Computed values

Pb2MgMoO6 (Pmn21) by DFT-HSE06 → calculated minimum direct band gap 2.65 eV
CsInCl3 (Fm-3m) by r²SCAN+rVV10 → calculated minimum direct band gap 2.18 eV [measured: CsInCl3 (charge-ordered distorted double perovskite, I4/m): optical gap = 3.0 eV (300 K, optical absorbance)]
InSeI (R3m) by HSE06+D3 → calculated minimum direct band gap 1.14 eV, calculated density 5.39 g/cm^3, decomposition energy (negative if stable) 23 meV/atom [measured: InSeI (tetragonal, I41/a): density = 4.69 g/cm³ (experimental density, not X-ray)]
matlockite-type CaHCl by DFT-HSE06 → calculated minimum direct band gap 4.94 eV
ordered In0.25Ga0.5Al0.25Sb (Pmn2_1) by DFT-HSE06 → calculated minimum direct band gap 0.74 eV
Na2TiO3 (C2/c) by DFT-HSE06 → calculated minimum direct band gap 5.52 eV
In2O3 (P-3m1) by DFT-HSE06 → calculated minimum direct band gap 2.25 eV, calculated density 7.44 g/cm^3, decomposition energy (negative if stable) 182 meV/atom [measured: In2O3 (Ia-3): optical gap = 3.75 eV (direct, undoped); In2O3 (cubic, Ia-3): density = 7.12 g/cm³]
Sr8H8I5Br3 (Pm) by DFT-HSE06 → calculated minimum direct band gap 4.26 eV
inverse spinel Zn2SnO4 (Imma) by DFT-HSE06 → calculated minimum direct band gap 2.82 eV
Cs3CuPdS4 (Cmcm) by DFT-HSE06 → calculated minimum direct band gap 1.47 eV
CsNb2HO5 (P2) by DFT-HSE06 → calculated minimum direct band gap 2.86 eV
Rb2CuTaSe4 (Fddd) by DFT-HSE06 → calculated minimum direct band gap 2.71 eV
Hg3(BO3)Cl (R3m) by DFT-HSE06 → calculated minimum direct band gap 3.24 eV
NaPb3SbS5 (P1) by DFT-HSE06 → calculated minimum direct band gap 1.39 eV
Rb3P4F3 (P2/m) by DFT-HSE06 → calculated minimum direct band gap 2.00 eV
ordered Sr0.5Ca0.5AgP (P-3m1) by DFT-HSE06 → calculated minimum direct band gap 0.96 eV